Within PBEsol, ordered ZnSe0.6Te0.4 [Imm2] (remark: without LO-TO splitting) is found to have a maximum zone-center phonon frequency (no LO-TO splitting) of 228 cm⁻¹.
A 2D form of ordered MoS0.5Se1.5 [Cm] (3 layers thick) was studied in PBE+D3(BJ), where its cleaving energy equals 0.6 J m-2.
Within MACE-MPA-0 (machine-learned potential), a neutral Mg-on-In antisite in MgCdIn4O8 [F-43m] (28-atom cell, from the pure elements) is found to have a defect formation enthalpy ΔHf of -1.3 eV.
Within PBE+D3(BJ), As substituting for O (next to 3 W) in WVO4 [P-6m2] (1 in 16) is found to have a lattice parameter along the a axis of 2.813 Å, a c-axis lattice parameter of 10.20 Å, an average bond length at the dopant site (3 nearest neighbors) of 2.562 Å and a volume change per atom of 5.850 %.
NbWMo [Fmm2] was studied in PBEsol, where its lattice parameter along the a axis equals 3.177 Å, its unit cell dimension b equals 4.510 Å, its c-axis lattice parameter equals 13.47 Å, its ρ equals 12.83 g/cm^3, its avg. NN distance rNN equals 2.714 Å and its shortest interatomic distance equals 2.692 Å.
The neutral In vacancy (VIn) in ordered InAs0.5P0.5 [P-4m2] (32 atoms per supercell, pure elements as reference) was studied in PET-OMat-S (machine-learned potential), where its defect formation enthalpy ΔHf equals 3.5 eV.
A 2D form of ordered SnS0.75Se1.25 [Pm] (1L) was studied in rev-vdW-DF2 (remark: doubtful), where its E_vac − E_VBM equals 6.2 eV.
Within LDA, a C atom occupying a N lattice site (CN) in GaInNAs [R3m] (25% C-doped) is found to have a N(E) within ~0.4 eV of EF of 0.239 states/eV per atom.
The neutral Sb vacancy (VSb) (next to 1 Al and 3 In) in AlGaInSb3 [P3m1] (24-site supercell) was studied in HSE06 (remark: doubtful: the step to a band edge, which was taken from another method's bands, may not hold here), where its calculated E_gap (HOMO-LUMO) equals 0.000 eV.
The (11-20) surface plane of rhombohedral aluminum carbide (slab thickness = 6.7 Å) was studied in r2SCAN (remark: doubtful: it includes the strain energy of another functional's geometry), where its surface energy σ equals 2.0 J m-2.
A sheet of Ta3NbS8 was studied in PBEsol (remark: doubtful: the cell and its end members may not have kept one structure), where its mixing energy relative to isostructural TaS2 and NbS2 sheets equals -1.665 meV per atom.
Al2InScO6 [Cm] was studied in MACE-MPA-0 (machine-learned potential) (remark: doubtful: the cell and its end members may not have kept one structure), where its energy of mixing ΔE_mix (reference states: InAlO3 and ScAlO3, both in space group Cm) equals 12.42 meV per atom.
Within PBEsol, the (110) surface plane of Al2CoMn [P4/mmm] (slab thickness = 4.0 Å) is found to have a surface energy σ of 2.3 J m-2.
The neutral Ge vacancy (VGe) (4-fold site) in ordered Ge2.5Si0.5N4 [R-3m] (28-site supercell) was studied in PBEsol, where its calculated widest gap in the density of states around EF equals 2.073 eV and its calculated E_gap (HOMO-LUMO) equals 0.000 eV.
Within PBEsol, the (101) surface plane of GaTh2 [I4/mcm] (slab thickness = 9.1 Å) is found to have a WF of 3.3 eV.
Within LDA, ordered Sn0.125Si0.375Ge0.5 [P-43m] is found to have a GH of 54.05 GPa, a VRH-averaged elastic modulus E of 131.3 GPa and an energy of mixing ΔE_mix (reference states: SiGe and SnGe, both in space group F-43m) of 32.80 meV per atom.
Within rev-vdW-DF2, a Cl atom occupying a S lattice site (ClS) (site 1 of 3) in SnNbS3Se [P3m1] (8.33% Cl-doped) (remark: doubtful) is found to have a N(E) within ~0.4 eV of EF of 0.360 states/eV per atom.
Within PBE, the (110) surface of Hf2TiN3 [I4/mmm] (6.7 Å film) is found to have a WF of 2.3 eV.
Ga2ScLuO6 [P-3m1] was studied in PBE (remark: doubtful: it includes the strain energy of another functional's geometry), where its formation energy equals -2.6 eV per atom.
A 2D form of Nb3S3TeSe2 was studied in LDA, where its formation energy equals -0.9 eV per atom.
Within HSE06@PBE, a 2D form of Pt2HfSSe5 [Cm] (1L) is found to have a calculated energy gap of 1.3 eV.
Within PET-OMat-S (machine-learned potential), NbTiSi4 [Amm2] is found to have a softest optical mode frequency at q = 0 (negative if unstable) of 147.4 cm⁻¹.
The (010) surface plane of zirconium disulfide (ZrS2) [P21/c] (slab thickness = 9.5 Å) was studied in PBE0@PBE, where its calculated energy gap equals 2.4 eV. When bulk ZrS2 (C6, P-3m1) is measured, the band gap is 1.68 eV (indirect).
Within PBEsol, the (11-20) surface of Ag2CuIn [P3m1] (7.4 Å film) is found to have a surface energy σ of 0.7 J m-2.
The (110) surface plane of LiNaSe [F-43m] (slab thickness = 13.8 Å) was studied in SCAN (remark: doubtful: the cells may differ in a second way, such as a distortion that only some of them made, so their differences needn't come from the stated change), where its E_vac − E_VBM equals 4.6 eV.
Zn4Sn2SiGeN8 [P1] was studied in r2SCAN, where its directionally averaged hole effective mass (harmonic mean) equals 0.520 m_e.
Within PBEsol, the neutral vanadium vacancy (Vac_V) (site 2 of 3) in VTaN2 [P3] (36 atoms per supercell, pure elements as reference) is found to have a defect formation enthalpy ΔHf of 5.3 eV.
Ni3FeO4 [Pm-3m] was studied in PBE (remark: not the ground state), where its ρ equals 6.392 g/cm^3, its avg. NN distance rNN equals 2.126 Å, its lattice parameter along the a axis equals 4.252 Å, its mean bond length at the Fe site for 6-fold coordination equals 2.126 Å and its mean bond length at the Ni site for 6-fold coordination equals 2.126 Å.
alpha-quartz germanium dioxide [P3221] was studied in rigid-ion Morse (force field), where its volume equals 17 Å3/atom. As measured, GeO2 (P3221) has a volume of 13.53 Å³/atom (diffraction).
Within AM05, the (11-20) surface plane of PbTaSe2 [P-6m2] (slab thickness = 6.8 Å) (remark: doubtful) is found to have a N(E) within ~0.2 eV of EF of 0.333 states/eV per atom.
Within PET-OMat-S (machine-learned potential), a 2D form of WTi2Se3Te3 (remark: doubtful: the cell and its end members may not have kept one structure) is found to have a mixing energy relative to isostructural TiSeTe and WSeTe sheets of 47.27 meV per atom.
Within PBEsol, the neutral N vacancy (VN) (next to 5 Hf and 1 Ti) in ordered Hf0.4Ti0.6N [I4/mmm] (50 atoms per supercell, pure elements as reference) is found to have a defect formation enthalpy ΔHf of 3.3 eV.